Calculated properties

Experiment gives unstrained Cu2O (cuprite, Pn-3m) a band gap of 2.17 eV. We ran r2SCAN meta-GGA on cuprite cuprous oxide ((111) in-plane biaxial strain of +1%) and found that its calculated band gap is 0.68 eV.